DFT (LDA) run on Sc4CSeS2 (P-1) finished: density of states within about 0.4 eV of the Fermi level = 0.340 states/eV per atom
rVV10 run on GeH3BCl5PSi (No. 11), at 1 GPa finished: volume = 21.3 Å³ per atom
DFT-HSE06 run on MoLa2O6 (No. 121) finished: calculated band gap = 4.94 eV [lab value: band gap 3.65 eV (powder, absorption edge from reflection spectrum)]
DFT-HSE06 run on SrWO4 (strontium tungsten oxide) (No. 141), on the lattice of BaWO4 finished: mean distance to the nearest neighbour = 1.941 Å, mean distance from the Sr site to its 8 nearest neighbours = 2.784 Å
DFT-HSE06 run on ordered TiSe0.5S0.5 (No. 164) finished: density of states within about 0.4 eV of the Fermi level = 0.455 states/eV per atom
DFT-r2SCAN run on PdRhMg4Ge2 (No. 187) finished: density of states within about 0.2 eV of the Fermi level = 0.170 states/eV per atom
DFT-HSE06 run on SiTe2 (silicon ditelluride) (No. 140), at 1.5 GPa finished: volume = 25.1 Å³ per atom
PET-OMat-S (machine-learned potential) run on AuCoBa2N (No. 123), +0.5% biaxial strain in the (001) plane finished: volume = 24.3 Å³ per atom
DFT-r2SCAN run on Mo2TaHfO8 (No. 12) finished: formation energy = -2.74 eV per atom
r²SCAN+rVV10 run on Pt2MoSe5Te (No. 8) finished: volume = 23.2 Å³ per atom
DFT-r2SCAN run on NiCo2Ir12 (No. 87), +0.8% biaxial strain in the (001) plane finished: net magnetic moment = 0.41 μB per atom
revTPSS run on Sc4AsS4 (No. 87) finished: density of states within about 0.2 eV of the Fermi level = 0.281 states/eV per atom